Task: estimate the r2SCAN+rVV10 result for La₃PSe₆ (Cmc2₁, orthorhombic).
Answer: hole mass (along c) 0.54 m_e, hole mass (along a) 2.2 m_e and hole mass (along b) 3.4 m_e

Task: estimate the HSE06 result for F₂FeN (C2/m, monoclinic).
Answer: sizes of the largest moments within atomic spheres (Fe) 3.46 μB

Q: What does r2SCAN+rVV10 give for Rb3Sn4Cl12 (Im-3)?
A: The states at Fermi level with spin-orbit coupling is 0.14 per eV per atom.

Task: estimate the r2SCAN result for ordered Hf₀.₅Ti₀.₅ (Cmcm, orthorhombic).
Answer: permittivity at 633 nm (ε1) -3.2 and permittivity at 633 nm (ε2) 29

Q: What does r2SCAN+U give for AlIn₂MoO₆ (R3, rhombohedral)?
A: The formation energy is -2.24 eV per atom.

Task: estimate the r2SCAN result for CoFeNiZn (F4̄3m, cubic).
Answer: plasma frequency 6.44 eV, rms Fermi velocity 9.71 ×10⁵ m/s, resistivity times mean free path 12.6 ×10⁻¹⁶ Ω m² and spin polarisation of current 99 %

Task: estimate the r2SCAN+U result for Sr2FeIrO6 (P21/c).
Answer: states at the Fermi level 0.23 per eV per atom

Experiment gives FH3O4PRb (Pna21) a volume of 12.49 Å³/atom (diffraction).
Q: What does r2SCAN give for FH₃O₄PRb (Pna2₁, orthorhombic)?
A: The volume is 12.5 Å³ per atom.